First-principles data

At the r2SCAN+rVV10 level, AuCuI₂ [P2₁/m, No. 11] shows a volume of 29 Å³/atom. At the r2SCAN level, HfThN₂ [R-3m, No. 166] shows a volume of 14 Å³/atom. At the r2SCAN+U level, Rb₃NiO₅C [P-1, No. 2] shows a volume of 19 Å³/atom. According to PBE, IrLaSi [P4/nmm, No. 129] has a volume of 22 Å³/atom. Measurements on IrLaSi (P213) find a volume of 21.47 Å³/atom (diffraction). At the r2SCAN+rVV10 level, NiNd₂BaO₅ [Immm, No. 71] shows a volume of 15 Å³/atom. As measured, NiNd2BaO5 (Immm) has a volume of 14.70 Å³/atom (diffraction). At the r2SCAN+U level, Fe5V3O12 [R3] shows a volume of 10 Å³/atom. At the r2SCAN+rVV10 level, LiPbF3 [R3c] shows a volume of 12 Å³/atom. According to r2SCAN+rVV10, K2TaTlPo4 [I-42m] has a volume of 39 Å³/atom. According to r2SCAN+rVV10, NpTeSe [Immm] has a volume of 28 Å³/atom. According to r2SCAN, PmAu4Zn [F-43m] has a volume of 20 Å³/atom. At the r2SCAN level, ZnGe2As2 [I41/amd] shows a volume of 23 Å³/atom. At the r2SCAN level, Cu₂MgSc₂ [P4/mbm, No. 127] shows a volume of 18 Å³/atom. According to r2SCAN+U, chromium oxyhydroxide [Pna2₁, No. 33] has a volume of 8 Å³/atom. Measurements on CrO(OH) (Pmn21) find a volume of 7.70 Å³/atom (diffraction). At the r2SCAN level, Os7Si [P-6m2] shows a volume of 14 Å³/atom. At the r2SCAN level, CsTl4F5 [I-4] shows a volume of 23 Å³/atom. According to r2SCAN, Sc3Ni3AlSi2 [P-62m] has a volume of 15 Å³/atom. At the r2SCAN level, Sn₂Rh [I4/mcm, No. 140] shows a volume of 20 Å³/atom. As measured, Sn2Rh (I4/mcm) has a volume of 19.37 Å³/atom (diffraction). At the PBE level, NiAs-type zirconium monotelluride shows a volume of 24 Å³/atom. In experiments on ZrTe (P63/mmc), the volume is 22.49 Å³/atom (diffraction). At the r2SCAN+rVV10 level, HgBiO₂I [Pnma, No. 62] shows a volume of 22 Å³/atom. At the r2SCAN+rVV10 level, BiTlMg [P4/nmm, No. 129] shows a volume of 30 Å³/atom. According to r2SCAN+D4, La₂GeBr₂ [R-3m, No. 166] has a volume of 34 Å³/atom. At the PBE level, ordered CsSr₀.₅Ca₀.₅Bi [P-4m2, No. 115] shows a volume of 49 Å³/atom. At the r2SCAN+U+rVV10 level, dittmarite-type KNiPO₄·H₂O shows a volume of 11 Å³/atom. At the r2SCAN+rVV10 level, RuNbSb half-Heusler shows a volume of 19 Å³/atom. According to r2SCAN, monoclinic Cu₂SiS₃ [Cc, No. 9] (no spin) has a volume of 17 Å³/atom. At the r2SCAN+U level, NiZnAc₂O₅ [Ima2, No. 46] shows a volume of 14 Å³/atom. At the r2SCAN level, CuNaKAs [Pmmn, No. 59] shows a volume of 24 Å³/atom. According to r2SCAN, Lu₂Ag₅O₆ [P-31m, No. 162] has a volume of 15 Å³/atom. According to r2SCAN+U, UMnCd₂O₆ [C2/c, No. 15] has a volume of 14 Å³/atom. According to r2SCAN, Be₃PdB₂ [Imm2, No. 44] has a volume of 8 Å³/atom. At the r2SCAN+U level, MoSeO5 [Cm] shows a volume of 17 Å³/atom. At the r2SCAN+U level, FeRb₂O₃ [Cmcm, No. 63] shows a volume of 20 Å³/atom.